La4NiBi2 (I-42d) | DFT-PBEsol | formation energy per atom -0.64 eV/atom
Pb2La2O7 (Fd-3m) | r2SCAN+rVV10 | net magnetic moment μ 0.00 μ_B/atom
Ac2O3 (P-3m1) | DFT (r2SCAN) | calculated min. direct gap 4.34 eV
CsSc4S6 (P2/m) | DFT (r2SCAN) | average volume per atom 24.9 Å³/atom
La2O3 (R-3c) | r2SCAN+rVV10 | ρ_calc 6.22 g/cm3 | E_compound − E_competing phases 62 meV/atom | cohesion energy 7.06 eV/atom; vs experimental value: La2O3 (P-3m1): cohesive energy = 7.052 eV per atom (heats of formation); La2O3 (hexagonal, P-3m1): density = 6.51 g/cm³ (X-ray)
Ba4CaSi2Sb (I4/mcm) | a learned potential, harmonic, on a structure that the potential relaxed and DFT didn't | minimum optical mode frequency at Γ from a machine-learning force field (MLFF, imaginary modes negative) 21 cm⁻¹ | ML-potential frequency of the top Gamma-point phonon excluding the LO shift 296 cm⁻¹ | lowest vibrational wavenumber among modes that double the unit cell (machine-learned force field, negative when imaginary) -54 cm⁻¹ | frequency of the most unstable phonon mode with a machine-learned interatomic potential (negative, or 0 if all modes are stable) -54 cm⁻¹ | maximum phonon frequency (machine-learning potential) 296 cm⁻¹
WIr (Pnma), (1 0 2) slab | DFT (r2SCAN) | surface formation energy 2.97 J/m²
LaTaC2 (R-3m) | r2SCAN+rVV10 | shear modulus G 125 GPa | tensile modulus 308 GPa
NiSeO3 (Pnma) | r2SCAN+U | formation energy per atom -1.07 eV/atom; vs experimental value: NiSeO3 (phase not stated): formation enthalpy = -135.6 kcal/mol (298 K)
Cu2MgHfO4 (P2/m) | DFT (r2SCAN) | net magnetic moment μ 0.00 μ_B/atom
GaV3O9 (C2/c) | DFT (r2SCAN) | average volume per atom 15.0 Å³/atom
CdZn(NH2)F3 (Pmn21) | hybrid DFT (HSE06) | calculated min. direct gap 4.63 eV | ρ_calc 3.94 g/cm3
CaGe2O5 (Pbca) | DFT (r2SCAN) | formation energy per atom -2.20 eV/atom
HfZrCo2Al8Sb4 (I4/mmm) | DFT (r2SCAN) | largest atomic magnetic moment 1.74 μB | spontaneous magnetization 0.00 T | absolute spin polarisation at the Fermi level 0.00 % | energetic preference for ferromagnetism over the lowest-lying alternative ordering -20 meV per magnetic atom
Hf3C2Bi2 (R-3m) | r2SCAN+D4 | net magnetic moment μ 0.00 μ_B/atom
RaSrSi2N4 (P2_1/c) | r2SCAN+rVV10 | ρ_calc 5.97 g/cm3 | E_compound − E_competing phases 15 meV/atom | cohesion energy 5.44 eV/atom
Rb2CO3 (P2_1/c) | r2SCAN+rVV10 | net magnetic moment μ 0.00 μ_B/atom
K4Li2Ba3Mg3H18 (P-3m1) | a fit to the RPA's screening (on r2SCAN's bands) | inverse screening radius 1.18 Å⁻¹
fluorite-type PtGa2 (Fm-3m) | DFT (r2SCAN) | shear modulus G 23 GPa | tensile modulus 66 GPa
BiCoO4 (I4_1md) | r2SCAN+U | calculated min. direct gap 0.54 eV
Ag2ZnSiO4 (Pc) | DFT (r2SCAN) | average volume per atom 13.0 Å³/atom; vs experimental value: volume = 12.98 Å³/atom (diffraction)
Lu5CdSc5SiO18 (Pc) | r2SCAN0 | formation energy per atom -3.62 eV/atom
CsBe2Al2SbTe4 (P-42_1m) | HSE06+D3 | average volume per atom 27.7 Å³/atom
MnWSb7(BF4)7F36 (Cmm2), (0 1 0) slab | r2SCAN+rVV10 | surface formation energy 0.03 J/m²
Zr2Ni2Sn (P4_2/mnm), elements: metals | DFT (r2SCAN) | formation energy E_f of the most favorable swap defect between two different elements 2.04 eV
Na2Y2Zr2N5 (P-3m1) | r2SCAN+rVV10 | ρ_calc 4.74 g/cm3 | E_compound − E_competing phases 28 meV/atom | cohesion energy 5.88 eV/atom | density of states at the Fermi level 0.12 per eV per atom
CaHf7S12 (C2) | DFT (r2SCAN) | formation energy per atom -1.80 eV/atom
Mg4ZnO5 (C2/m), N on O's site | the study of a defect (r2SCAN, against HSE06's band edges) | defect formation energy at mid-gap under the most favorable growth conditions 2.58 eV
triple perovskite Ba3CoTa2O9 | r2SCAN+U | shear modulus G 80 GPa | tensile modulus 203 GPa
CrSn6Ge6Te13 (P1) | DFT-PBEsol | shear modulus G 26 GPa | tensile modulus 65 GPa
Lu2PtSi3 (P6/mmm), (11-21) slab | DFT (r2SCAN) | surface formation energy 1.46 J/m²
Ti4Ni2Pt3 (Cmmm) | DFT (r2SCAN) | shear modulus G 79 GPa | tensile modulus 210 GPa